First-principles data

Within r²SCAN, Ta2Nb2Ru in I4/mmm is found to have a density ρ of 12.69 g cm⁻³, an energy above the convex hull of competing phases of -1 meV per atom, a cohesive energy per atom of 7.27 eV per atom and a DOS at E_F of 0.56 per eV per atom.

Within r²SCAN, YPt2Al2 in P4/nmm is found to have a net magnetization of 0.00 μB per atom.

TiNi₄P₂ in P4₂/mnm, tetragonal was studied in r²SCAN (remark: the magnetic order is undecided), where its largest atomic magnetic moment equals 0.29 Bohr magnetons, its μ_0M_s equals 0.10 T, its magnitude of the spin polarization at the Fermi level equals 0.00 % and its energy of the lowest non-ferromagnetic order relative to the ferromagnetic state equals 2 meV per magnetic atom.

pyrite-type platinum pernitride was studied in r²SCAN, where its volume per atom equals 9.3 A^3/atom.

Within r²SCAN, Ni2VTe3 in P63/mmc is found to have a density ρ of 7.53 g cm⁻³, an energy above the convex hull of competing phases of 103 meV per atom, a cohesive energy per atom of 3.72 eV per atom and a DOS at E_F of 0.63 per eV per atom.

Re₃Ni₇ in C2/m, monoclinic was studied in revTPSS, where its volume per atom equals 11.6 A^3/atom.

Within r²SCAN, ZrGe₂O₆ in C2/c, monoclinic is found to have a density ρ of 4.30 g cm⁻³, an energy above the convex hull of competing phases of 75 meV per atom and a cohesive energy per atom of 5.75 eV per atom.

The (001) surface of Sc16AgAl47 in I4/mmm was studied in r²SCAN, where its γ_surf equals 1.47 J m⁻².

Within band alignment in G0W0 (on r²SCAN's bands), the (101) surface of BaBiO(BO3) in Pnma is found to have an IP (G0W0, most stable surface) of 7.20 eV and a G0W0 electron affinity of 1.55 eV.

Within r²SCAN, zinc-blende CdSe in F-43m is found to have a volume per atom of 28.9 A^3/atom. When CdSe (P63mc) is measured, the volume is 28.05 Å³/atom (diffraction).

Sc₆Co₅ in I4/mmm, tetragonal was studied in r²SCAN, where its majority-minus-minority spin polarisation of the current equals 64 %, its minimum plasma energy ħω_p over all directions equals 3.03 eV, its maximum plasma frequency over all directions equals 3.90 eV, its ρλ product equals 19.2 10⁻¹⁶ Ω m², its resistivity–mean free path product along the most favorable axis equals 16.0 10⁻¹⁶ Ω m² and its highest ρλ among the transport axes equals 32.1 10⁻¹⁶ Ω m².

Sm₅Ga₂Bi in I4/mcm, tetragonal was studied in r²SCAN (remark: 4f moments left out), where its largest atomic magnetic moment equals 0.06 Bohr magnetons, its μ_0M_s equals 0.04 T and its magnitude of the spin polarization at the Fermi level equals 19 %.